First-principles data

Q: What does HSE06@PBE give for Hf1 O8 Si2 Zr1 in I-4m2, #119?
A: The computed min. direct gap is 7.204 eV.

Q: What does DFT (PBE) give for As2 Cu2 O7 in C2, #5 (+1% biaxial strain in the (100) plane) (remark: not the ground state)?
A: The magnetization M is 0.16 μB/atom.

Q: What does DFT (LDA) give for a sheet of InS?
A: The computed E_gap is 1.98 eV.

Q: What does DFT (PBE) give for Sc2ZrGeO7 in Cmc21?
A: The formation enthalpy is -2.78 eV atom⁻¹.

Task: estimate the DFT (PBEsol) result for Cl1 Cu1 Mg1 P1 in Pmm2, #25.
Answer: formation enthalpy -0.50 eV atom⁻¹

Q: What does optB88-vdW give for ordered W0.25Mo0.75Se2 in Pmm2, #25 (+1.5% biaxial strain in the (010) plane)?
A: The electron effective mass m* is 0.80 m0.

Task: estimate the DFT (r2SCAN) result for Fe1 Pd1 in Pm-3m, #221 (remark: not the ground state).
Answer: magnetization M 1.77 μB/atom
Experiment gives Fe1 Pd1 (alloy, Fm-3m) a saturation moment per atom of 1.685 μB (magnetic induction).

Task: estimate the r2SCAN+D3(BJ) result for As1 B2 N1 in Cmm2, #35.
Answer: density 3.274 g cm⁻³, mean NN distance 1.582 Å, lattice constant a 2.902 Å, cell parameter along the b axis 7.470 Å, unit-cell parameter c 5.173 Å and mean distance between the arsenic site and the 3 closest atoms 1.885 Å